First-principles data

BaSrAg2Te2F2 [#99] by DFT-r2SCAN -> average volume per atom 24 Å³ per atom
Ti2RuC [#194] by DFT-PBEsol -> average volume per atom 12 Å³ per atom
C6Cl2N2S4 [#14], at 6 GPa by PET-MAD-S 1.6+D3(BJ) (machine-learned potential) -> average volume per atom 13 Å³ per atom [experiment: C6Cl2N2S4 (P21/c) at ambient pressure: volume = 16.90 Å³/atom (293 K, diffraction)]
Zn2SeO [P-4m2] by r2SCAN+D3(BJ) -> average volume per atom 16 Å³ per atom
Cd6SSeTe4 [#8] by DFT-r2SCAN -> average volume per atom 33 Å³ per atom
Li3AgI4 [#38] by DFT-HSE06 -> average volume per atom 34 Å³ per atom
Mo2SSe3 [#156] by PET-OMat-S+D3(BJ) (machine-learned potential) -> average volume per atom 19 Å³ per atom
α-nitrogen [#205], at 8 GPa by rev-vdW-DF2 -> average volume per atom 13 Å³ per atom